Calculations on a (001)-oriented surface of monoclinic hafnium oxide (10.4 Å thick film) with DFT (PBEsol) yield an average nearest-neighbour interatomic distance of 2.004 Å, a vertical distance between the film's topmost and bottommost nuclei of 9.895 Å and a min. internuclear distance of 1.945 Å.
Calculations on the (010) surface of Cd5SeTe4 (R3m) (4.5 Å film) with DFT (PBE) yield an IP of 5.31 eV.
With DFT (PBE), we obtain for silver replacing zinc (site 2 of 2) in ordered Mg0.4Zn0.6O (R-3m, rhombohedral) (substitution level 1/12) a unit cell dimension a of 3.053 Å, a unit cell dimension c of 37.53 Å, an average nearest-neighbor distance at the 6-coordinate dopant site of 2.293 Å and a volumetric strain based on volume per atom of 1.427 %.
When CaF2 (Fm-3m) is measured, the volume is 13.50 Å³/atom (100 K, diffraction). With DFT (PBE), we obtain for cotunnite-type calcium fluoride a mean atomic volume of 12.9 A^3/atom.